Computed values

PBEsol predicts that NbW2Al [Immm, no. 71] has a volume per atom of 15.8 Å³ per atom.

r2SCAN predicts that CsPbInBr4Cl2 [C2, no. 5] has a volume per atom of 40.4 Å³ per atom.

MACE-MPA-0 (machine-learned potential) predicts that MgCd2Zn2Se5 [R3m, no. 160] has a volume per atom of 26.9 Å³ per atom.

r2SCAN gives Pb4CdSe3Te2 [C2/m] a volume per atom of 30.1 Å³ per atom.

BEEF-vdW predicts that Zr2TaGe2 [P4/mbm] has a volume per atom of 18.6 Å³ per atom.

PBEsol gives Ca3RhCu [P21/m] a volume per atom of 23.8 Å³ per atom.

SevenNet-l3i5 (machine-learned potential) predicts that WReSn [I4/mmm, no. 139] has a volume per atom of 19.0 Å³ per atom.

PET-OMat-S (machine-learned potential) gives Nb4SnAuC2 [C2/m] a volume per atom of 15.7 Å³ per atom.

r2SCAN gives Ru6GaGe [P-6m2, no. 187] a volume per atom of 13.7 Å³ per atom.

r2SCAN+D3(BJ) gives Ca2Ti3O8 [C2/m, no. 12] a volume per atom of 12.2 Å³ per atom.

PET-OMat-S (machine-learned potential) predicts that Zr4Co [Ibam, no. 72] has a volume per atom of 20.7 Å³ per atom.

Stillinger-Weber (force field) predicts that Zn4SeTeS2 [Cm, no. 8] has a volume per atom of 22.9 Å³ per atom.

HSE06 predicts that KZnP [P-6m2, no. 187] has a volume per atom of 24.8 Å³ per atom. In experiments on KZnP (P63/mmc), the volume is 24.48 Å³/atom (diffraction).

r2SCAN+D3(BJ) gives Hf3VTe8 [R-3m] a volume per atom of 29.9 Å³ per atom.

EAM (force field) predicts that ZrTaAg [P4/nmm] has a volume per atom of 19.5 Å³ per atom.

PBEsol gives FePt3Ga [C2/c, no. 15] a volume per atom of 14.3 Å³ per atom.